Simulation summary

HfSiO4 (I41/amd), -1% biaxial strain in the (100) plane by PET-MAD-S 1.6 (machine-learned potential) -> mean lattice thermal conductivity at 300 K 21.98 W/(m K), lattice thermal conductivity across the c axis at 300 K 20.63 W/(m K), lattice thermal conductivity along the c axis at 300 K 24.66 W/(m K), mean lattice thermal conductivity at 300 K with a single isotope of each element 22.15 W/(m K) [experiment: unstrained HfSiO4 (I41/amd): thermal conductivity = 11 W/(m K) (polycrystal, 295 K), thermal conductivity = 13.3 W/(m K) (polycrystal, 97.6% dense, 303 K, laser flash and hot disk)]